Computed values

At the r2SCAN level, CaPdAuSn (F-43m) shows a plasma frequency of 6.11 eV, a rms Fermi velocity of 8.74 ×10⁵ m/s and a resistivity times mean free path of 12.0 ×10⁻¹⁶ Ω m².
At the r2SCAN level, V$_{2}$MnCo$_{3}$Ga$_{2}$ intermetallic (Pn$\bar{3}$m, No. 224) shows a plasma frequency of 2.04 eV, a rms Fermi velocity of 2.67 ×10⁵ m/s, a resistivity times mean free path of 33.3 ×10⁻¹⁶ Ω m² and a spin polarisation of current of 100 %.
According to r2SCAN, NaLi$_{2}$In$_{6}$ intermetallic (Immm, No. 71) has a plasma frequency of 4.78 eV, a rms Fermi velocity of 9.27 ×10⁵ m/s, a resistivity times mean free path of 22.4 ×10⁻¹⁶ Ω m², a lowest plasma frequency of 2.68 eV, a highest plasma frequency of 7.19 eV and a resistivity times mean free path along best axis of 11.5 ×10⁻¹⁶ Ω m².
At the r2SCAN+U level, Fe$_{3}$SnV$_{2}$(PO$_{4}$)$_{6}$ (P1, No. 1) shows a plasma frequency of 0.22 eV, a rms Fermi velocity of 0.29 ×10⁵ m/s, a resistivity times mean free path of 325 ×10⁻¹⁶ Ω m², a lowest plasma frequency of 0.09 eV, a highest plasma frequency of 0.35 eV and a resistivity times mean free path along best axis of 129 ×10⁻¹⁶ Ω m².
At the r2SCAN level, MnPdAu2 (P4/mmm) shows a plasma frequency of 5.98 eV, a rms Fermi velocity of 8.82 ×10⁵ m/s, a resistivity times mean free path of 13.0 ×10⁻¹⁶ Ω m², a lowest plasma frequency of 5.83 eV, a highest plasma frequency of 6.27 eV and a resistivity times mean free path along best axis of 12.7 ×10⁻¹⁶ Ω m².
At the r2SCAN level, MgPd6Al8 (R-3) shows a plasma frequency of 5.26 eV, a rms Fermi velocity of 8.39 ×10⁵ m/s, a resistivity times mean free path of 16.1 ×10⁻¹⁶ Ω m², a lowest plasma frequency of 4.70 eV, a highest plasma frequency of 5.52 eV and a resistivity times mean free path along best axis of 15.2 ×10⁻¹⁶ Ω m².
At the r2SCAN level, the sodium cerium gold phosphide NaCeAu$_{2}$P$_{2}$ (P$\bar{3}$m1, No. 164) shows a plasma frequency of 1.24 eV, a rms Fermi velocity of 4.32 ×10⁵ m/s, a resistivity times mean free path of 151 ×10⁻¹⁶ Ω m², a lowest plasma frequency of 0.94 eV, a highest plasma frequency of 1.37 eV and a resistivity times mean free path along best axis of 131 ×10⁻¹⁶ Ω m².
According to r2SCAN, LiPd7 (Fm-3m) has a plasma frequency of 5.57 eV, a rms Fermi velocity of 3.91 ×10⁵ m/s, a resistivity times mean free path of 7.44 ×10⁻¹⁶ Ω m² and a spin polarisation of current of -11 %.
According to r2SCAN, ZrNi2 (Fd-3m) has a plasma frequency of 3.46 eV, a rms Fermi velocity of 2.53 ×10⁵ m/s and a resistivity times mean free path of 10.8 ×10⁻¹⁶ Ω m².
According to r2SCAN, the palladium indium bismuth telluride Pd$_{7}$InBi$_{2}$Te$_{2}$ (I4/mmm, No. 139) has a plasma frequency of 4.52 eV, a rms Fermi velocity of 6.94 ×10⁵ m/s, a resistivity times mean free path of 17.9 ×10⁻¹⁶ Ω m², a lowest plasma frequency of 2.55 eV, a highest plasma frequency of 5.24 eV and a resistivity times mean free path along best axis of 13.8 ×10⁻¹⁶ Ω m².
At the r2SCAN level, Hf$_{2}$FeAl$_{3}$ intermetallic (P6$_{3}$/mmc, No. 194) shows a plasma frequency of 2.46 eV, a rms Fermi velocity of 2.69 ×10⁵ m/s, a resistivity times mean free path of 23.3 ×10⁻¹⁶ Ω m², a lowest plasma frequency of 1.87 eV, a highest plasma frequency of 3.34 eV and a resistivity times mean free path along best axis of 12.9 ×10⁻¹⁶ Ω m².
According to r2SCAN, RhPt3Cu (P21/m) has a plasma frequency of 3.28 eV, a rms Fermi velocity of 2.21 ×10⁵ m/s, a resistivity times mean free path of 11.8 ×10⁻¹⁶ Ω m², a lowest plasma frequency of 2.68 eV, a highest plasma frequency of 4.02 eV and a resistivity times mean free path along best axis of 8.28 ×10⁻¹⁶ Ω m².
According to r2SCAN, CaRhGa$_{6}$ intermetallic (P4/mmm, No. 123) has a plasma frequency of 5.66 eV, a rms Fermi velocity of 8.92 ×10⁵ m/s, a resistivity times mean free path of 14.3 ×10⁻¹⁶ Ω m², a lowest plasma frequency of 4.70 eV, a highest plasma frequency of 6.08 eV and a resistivity times mean free path along best axis of 12.2 ×10⁻¹⁶ Ω m².
According to r2SCAN, Ti$_{3}$TaRh$_{4}$ intermetallic (Pmma, No. 51) has a plasma frequency of 3.96 eV, a rms Fermi velocity of 3.40 ×10⁵ m/s, a resistivity times mean free path of 11.5 ×10⁻¹⁶ Ω m², a lowest plasma frequency of 3.55 eV, a highest plasma frequency of 4.55 eV and a resistivity times mean free path along best axis of 9.02 ×10⁻¹⁶ Ω m².
According to r2SCAN, Hf$_{6}$RuRh$_{5}$ intermetallic (Cmmm, No. 65) has a plasma frequency of 5.41 eV, a rms Fermi velocity of 4.83 ×10⁵ m/s, a resistivity times mean free path of 8.61 ×10⁻¹⁶ Ω m², a lowest plasma frequency of 4.82 eV, a highest plasma frequency of 5.68 eV and a resistivity times mean free path along best axis of 8.00 ×10⁻¹⁶ Ω m².
At the r2SCAN level, SrCu$_{4}$Ga$_{6}$ intermetallic (P$\bar{6}$m2, No. 187) shows a plasma frequency of 4.99 eV, a rms Fermi velocity of 7.61 ×10⁵ m/s, a resistivity times mean free path of 16.6 ×10⁻¹⁶ Ω m², a lowest plasma frequency of 4.48 eV, a highest plasma frequency of 5.89 eV and a resistivity times mean free path along best axis of 12.9 ×10⁻¹⁶ Ω m².
According to r2SCAN, Sc$_{3}$Au$_{5}$ intermetallic (P4/mmm, No. 123) has a plasma frequency of 4.18 eV, a rms Fermi velocity of 5.28 ×10⁵ m/s, a resistivity times mean free path of 15.5 ×10⁻¹⁶ Ω m², a lowest plasma frequency of 3.75 eV, a highest plasma frequency of 4.37 eV and a resistivity times mean free path along best axis of 14.5 ×10⁻¹⁶ Ω m².
At the r2SCAN level, HfCu$_{3}$ intermetallic (Pmmn, No. 59) shows a plasma frequency of 4.40 eV, a rms Fermi velocity of 4.60 ×10⁵ m/s, a resistivity times mean free path of 12.3 ×10⁻¹⁶ Ω m², a lowest plasma frequency of 3.82 eV, a highest plasma frequency of 5.29 eV and a resistivity times mean free path along best axis of 8.36 ×10⁻¹⁶ Ω m².
At the r2SCAN level, ZnGa$_{14}$Sn intermetallic (P4/mmm, No. 123) shows a plasma frequency of 10.35 eV, a rms Fermi velocity of 14.6 ×10⁵ m/s, a resistivity times mean free path of 7.09 ×10⁻¹⁶ Ω m², a lowest plasma frequency of 10.14 eV, a highest plasma frequency of 10.77 eV and a resistivity times mean free path along best axis of 6.56 ×10⁻¹⁶ Ω m².
At the r2SCAN level, Ca$_{8}$Ga$_{2}$Al intermetallic (Immm, No. 71) shows a plasma frequency of 1.82 eV, a rms Fermi velocity of 3.60 ×10⁵ m/s, a resistivity times mean free path of 56.6 ×10⁻¹⁶ Ω m², a lowest plasma frequency of 1.53 eV, a highest plasma frequency of 2.14 eV and a resistivity times mean free path along best axis of 38.1 ×10⁻¹⁶ Ω m².
At the r2SCAN level, ScHfNi$_{2}$Ga$_{4}$ intermetallic (Amm2, No. 38) shows a plasma frequency of 3.55 eV, a rms Fermi velocity of 5.56 ×10⁵ m/s, a resistivity times mean free path of 23.8 ×10⁻¹⁶ Ω m², a lowest plasma frequency of 2.11 eV, a highest plasma frequency of 4.14 eV and a resistivity times mean free path along best axis of 17.5 ×10⁻¹⁶ Ω m².
At the r2SCAN level, the strontium nickel rhodium silicide SrNiRhSi$_{2}$ (I$\bar{4}$m2, No. 119) shows a plasma frequency of 4.56 eV, a rms Fermi velocity of 4.43 ×10⁵ m/s, a resistivity times mean free path of 12.0 ×10⁻¹⁶ Ω m², a lowest plasma frequency of 4.44 eV, a highest plasma frequency of 4.62 eV and a resistivity times mean free path along best axis of 10.8 ×10⁻¹⁶ Ω m².
At the r2SCAN level, LaIr2Ga2 (P4/nmm) shows a plasma frequency of 3.80 eV, a rms Fermi velocity of 5.08 ×10⁵ m/s, a resistivity times mean free path of 17.9 ×10⁻¹⁶ Ω m², a lowest plasma frequency of 3.00 eV, a highest plasma frequency of 4.15 eV and a resistivity times mean free path along best axis of 15.0 ×10⁻¹⁶ Ω m².
According to r2SCAN, Ti$_{8}$FeAg$_{3}$ intermetallic (P4/mmm, No. 123) has a plasma frequency of 2.98 eV, a rms Fermi velocity of 3.32 ×10⁵ m/s, a resistivity times mean free path of 19.6 ×10⁻¹⁶ Ω m², a lowest plasma frequency of 1.92 eV, a highest plasma frequency of 3.39 eV and a resistivity times mean free path along best axis of 15.6 ×10⁻¹⁶ Ω m².
In experiments on RhSi (P213), the plasma energy is 1.39 eV (Drude fit to the optical conductivity from reflectivity). At the r2SCAN level, B20 RhSi (P2$_{1}$3, No. 198) shows a plasma frequency of 1.44 eV, a rms Fermi velocity of 2.85 ×10⁵ m/s and a resistivity times mean free path of 77.2 ×10⁻¹⁶ Ω m².
According to r2SCAN, the platinum bismuth antimonide Pt$_{3}$Bi$_{2}$Sb (Cmcm, No. 63) has a plasma frequency of 5.67 eV, a rms Fermi velocity of 7.98 ×10⁵ m/s, a resistivity times mean free path of 13.0 ×10⁻¹⁶ Ω m², a lowest plasma frequency of 5.55 eV, a highest plasma frequency of 5.87 eV and a resistivity times mean free path along best axis of 12.3 ×10⁻¹⁶ Ω m².
According to r2SCAN, Mg$_{2}$Ga$_{5}$ intermetallic (C2/m, No. 12) has a plasma frequency of 8.35 eV, a rms Fermi velocity of 12.1 ×10⁵ m/s, a resistivity times mean free path of 8.97 ×10⁻¹⁶ Ω m², a lowest plasma frequency of 8.16 eV, a highest plasma frequency of 8.46 eV and a resistivity times mean free path along best axis of 8.64 ×10⁻¹⁶ Ω m².
According to r2SCAN, Ba2PtIn2 (C2/m) has a plasma frequency of 2.90 eV, a rms Fermi velocity of 3.90 ×10⁵ m/s, a resistivity times mean free path of 24.9 ×10⁻¹⁶ Ω m², a lowest plasma frequency of 1.72 eV, a highest plasma frequency of 3.90 eV and a resistivity times mean free path along best axis of 14.1 ×10⁻¹⁶ Ω m².
At the r2SCAN level, the barium lead protactinium oxide Ba$_{3}$Pb$_{2}$PaO$_{9}$ (P$\bar{3}$m1, No. 164) shows a plasma frequency of 1.75 eV, a rms Fermi velocity of 3.84 ×10⁵ m/s, a resistivity times mean free path of 64.7 ×10⁻¹⁶ Ω m², a lowest plasma frequency of 0.70 eV, a highest plasma frequency of 2.09 eV and a resistivity times mean free path along best axis of 46.4 ×10⁻¹⁶ Ω m².
According to r2SCAN, Ba$_{2}$Pt$_{6}$SiAs (R$\bar{3}$m, No. 166) has a plasma frequency of 3.63 eV, a rms Fermi velocity of 5.48 ×10⁵ m/s, a resistivity times mean free path of 21.8 ×10⁻¹⁶ Ω m², a lowest plasma frequency of 2.27 eV, a highest plasma frequency of 4.14 eV and a resistivity times mean free path along best axis of 16.9 ×10⁻¹⁶ Ω m².
According to r2SCAN, Sr$_{3}$Au$_{4}$Sn$_{4}$ intermetallic (Immm, No. 71) has a plasma frequency of 4.18 eV, a rms Fermi velocity of 6.82 ×10⁵ m/s, a resistivity times mean free path of 20.1 ×10⁻¹⁶ Ω m², a lowest plasma frequency of 2.48 eV, a highest plasma frequency of 4.87 eV and a resistivity times mean free path along best axis of 15.0 ×10⁻¹⁶ Ω m².
According to r2SCAN+U, Ag$_{3}$Ni(PO$_{4}$)$_{2}$ (C2/m, No. 12) has a plasma frequency of 1.27 eV, a rms Fermi velocity of 1.72 ×10⁵ m/s, a resistivity times mean free path of 55.4 ×10⁻¹⁶ Ω m², a lowest plasma frequency of 0.93 eV, a highest plasma frequency of 1.62 eV and a resistivity times mean free path along best axis of 36.3 ×10⁻¹⁶ Ω m².